CHGNet 0.3.0 (machine-learned potential) gives AuCu (Pm-3m) (+1.2% biaxial strain in the (001) plane) a cell volume per atom of 14.9 Å³/atom. Experiment gives unstrained AuCu (P4/mmm) a volume of 14.39 Å³/atom (diffraction).

r2SCAN predicts that RbVBr₆ (F-43m) (+3% uniaxial strain along [001]) has a cell volume per atom of 35.2 Å³/atom.

SevenNet-l3i5 (machine-learned potential) gives HfZr2N (Cmmm) a cell volume per atom of 18.3 Å³/atom.

PBEsol predicts that GeCSn6 (Cmm2) has a cell volume per atom of 29.2 Å³/atom.